Computed values

[DFT (PBEsol)] AlAg2Li [No. 225]: volume per atom = 15 Å³/atom; vs measured: volume = 15.74 Å³/atom (diffraction)
[DFT (PBEsol)] InCuGeSe4 [No. 82], -2% (001) biaxial strain: volume per atom = 24 Å³/atom
[MACE-MPA-0 (machine-learned potential)] Cr2YRbO6 [No. 123]: volume per atom = 12 Å³/atom
[rev-vdW-DF2] InBr [No. 221]: volume per atom = 31 Å³/atom; vs measured: InBr (Cmcm): volume = 32.67 Å³/atom (diffraction)
[DFT (PBEsol)] Al7As6Sb [No. 160]: volume per atom = 24 Å³/atom
[DFT (PBE)] Ag5Pb2O6 [P-31m], -2.4% uniaxial strain along [0001]: volume per atom = 16 Å³/atom; vs measured: unstrained Ag5Pb2O6 (P-31m): volume = 15.03 Å³/atom (diffraction)
[r2SCAN meta-GGA] Hf4CN3 [No. 139], at a pressure of 4 GPa: volume per atom = 12 Å³/atom
[DFT (PBE)] PbLa2S4 [No. 122]: volume per atom = 24 Å³/atom
[SevenNet-l3i5 (machine-learned potential)] V4CP2 [P-62m]: volume per atom = 12 Å³/atom
[DFT (PBEsol)] ZrBaO3 [No. 140]: volume per atom = 15 Å³/atom; vs measured: ZrBaO3 (Pm-3m): volume = 14.73 Å³/atom (diffraction)
[DFT (PBE)] Zn4PbS5 [No. 119]: volume per atom = 23 Å³/atom
[DFT (PBE)] NaAgO [No. 123], at a pressure of 2.5 GPa: volume per atom = 16 Å³/atom; vs measured: NaAgO (I-4m2) at ambient pressure: volume = 17.37 Å³/atom (diffraction)
[DFT-LDA] Ga2In2As3F3 [No. 146]: volume per atom = 22 Å³/atom
[DFT (PBEsol)] Al3P2As [No. 156]: volume per atom = 21 Å³/atom
[DFT-LDA] tetragonal InTlSe2: volume per atom = 26 Å³/atom; vs measured: volume = 27.90 Å³/atom (diffraction)
[RPBE] Ti2MnCdO6 [No. 148], ordered R-3 structure with 100% unlike-atom pairs: volume per atom = 12 Å³/atom
[DFT (PBEsol)] GaSb [No. 194]: volume per atom = 23 Å³/atom
[r2SCAN meta-GGA] ordered ScIn0.5Al0.5O3 [No. 146], at a pressure of 4 GPa: volume per atom = 11 Å³/atom
[r2SCAN meta-GGA] W3Ta2CN4 [No. 187], +1% (11-20) biaxial strain: volume per atom = 11 Å³/atom
[DFT (PBEsol)] ordered Cd0.5Zn0.5WO4 [No. 3], uniaxial strain ∥ [100]: +1.2%: volume per atom = 12 Å³/atom
[WC] Ni2PCl [No. 115]: volume per atom = 15 Å³/atom
[DFT (PBEsol)] CoMnTe2 [No. 51], -1% (001) biaxial strain: volume per atom = 18 Å³/atom
[DFT (PBEsol)] ordered HfSn0.5Si0.25Ge0.25O4 [No. 115], uniaxial strain ∥ [110]: -1.6%: volume per atom = 12 Å³/atom
[PET-OMat-S (machine-learned potential)] In4Co3Au [No. 156]: volume per atom = 19 Å³/atom